First-principles data

At the HSEsol level, antimony-site tin (SnSb) (site 1 of 2) in ordered In0.75Ga0.25Sb (C2) (1/12 substitution) shows a DOS within ~0.4 eV of EF of 0.379 states/eV per atom.
Measurements on ZnSiN2 (Pna21) find a = 5.246, b = 6.28, c = 5.022 Å (powder XRD, on the paper's own axes). According to DFT-HSE06, orthorhombic ZnSiN2 (Pna21) has a lattice parameter along the a axis of 5.239 Å, a lattice parameter b of 6.264 Å and a cell parameter along the c axis of 5.019 Å.
At the MACE-MPA-0 (machine-learned potential) level, Sc2RuAl3 (P63/mmc) shows an average volume per atom of 17.2 A^3/atom.
At the HISS level, platinum-site gallium (GaPt) in HfRhPtZn (I-4m2) (1/8 substitution) shows a DOS within ~0.4 eV of EF of 0.288 states/eV per atom.
According to PBEsol+D3(BJ), the AuAg(001) surface (Pmma) (20.0 Å thick layer) (remark: doubtful: it includes the strain energy of another functional's geometry) has a surface energy per unit area of 1.73 J/m2.
According to PET-MAD-S 1.6 (machine-learned potential), Ti3GaC (C2/m) has an average volume per atom of 14.2 A^3/atom.
When Cd0.25Zn0.75Se (alloy, F-43m) is measured, the band gap is 2.46 eV (film, 15 K, photoluminescence). According to r2SCAN+D4, ordered Cd0.25Zn0.75Se (Amm2) has a computed maximum gap around the Fermi energy of 1.464 eV and a computed E_LUMO − E_HOMO of 1.464 eV.
At the HSE12s level, the ordered ZnS0.25Te0.75(100) surface (I-42m) (14.7 Å thick layer) (remark: doubtful: differences from other cells or methods may come from unequal k-meshes, smearings or other settings) shows a computed band-gap energy of 1.57 eV.
According to DFT-PBEsol, the AsTe2(11-20) surface (P-3m1) (14.5 Å thick layer) has a DOS within ~0.2 eV of EF of 0.544 states/eV per atom.
According to DFT-HSE06, titanium-site niobium (NbTi) in Cs2TiP2 (Ibam) (1/6 substitution) has a computed maximum gap around the Fermi energy of 0.501 eV, a computed E_LUMO − E_HOMO of 0.501 eV, a M_tot per cell of 1 μ_B and a maximum atom-resolved spin moment of 0.324 μ_B.
At the DFT-HSE06 level, the IrPt2Sn4(11-20) surface (R-3m) (10.6 Å thick layer) shows an electron work function of 4.66 eV.
According to DFT-r2SCAN, the Cr4Ru(100) surface (I4/m) (9.6 Å thick layer) has a DOS within ~0.2 eV of EF of 0.939 states/eV per atom.
At the DD-r2SCANH level, Ag2MnF6 (C2/m) shows a computed maximum gap around the Fermi energy of 3.132 eV, a computed E_LUMO − E_HOMO of 3.132 eV and a maximum atom-resolved spin moment of 2.754 μ_B.
According to DFT-HSE06, strontium-site barium (BaSr) in SrPt3P (C2/m) (1/6 substitution) (remark: doubtful: the cells may differ in a second way, such as a distortion that only some of them made, so their differences needn't come from the stated change) has a substitution energy of 0.18 eV.
At the r2SCAN+SOC level, the Sc4AgZn(101) surface (P4/mmm) (9.4 Å thick layer) shows an electron work function of 3.09 eV.
At the DFT-r2SCAN level, BaSr2Fe2PbO9 (P-3m1) shows a computed band-gap energy of 0.00 eV.
At the vdW-DF2 level, the BaZn2Al5(100) surface (Immm) (10.6 Å thick layer) shows an electron work function of 3.79 eV.
At the DFT-PBEsol level, iodine-site bromine (BrI) in a sheet of ThNI (doped with 12.5% bromine) shows an electron affinity χ of 3.27 eV.
According to rVV10, NbOBrI2 (C2) has a bulk modulus K of 21 GPa.
According to DFT-r2SCAN, a nanosheet of PdTaF6 (C2/m) (1 monolayer) has a DOS within ~0.2 eV of EF of 0.606 states/eV per atom.
According to DFT-r2SCAN, the Au2CuSn3(010) surface (Cmcm) (11.2 Å thick layer) has a DOS within ~0.2 eV of EF of 0.467 states/eV per atom.
According to DFT-PBEsol, La2Pd3IrSn4 (P-4m2) has a DOS within ~0.4 eV of EF of 0.594 states/eV per atom.
According to DFT-PBEsol, Co3Ga2SnGe (C2/c) (remark: doubtful: it relaxed to a cell whose proportions differ from the given one's by over 8%) has a magnetic moment of 0.10 μB per atom.
According to r2SCAN+D3(BJ), the Ca2GeP2(100) surface (Cmc21) (5.7 Å thick layer) has a surface energy per unit area of 0.98 J/m2.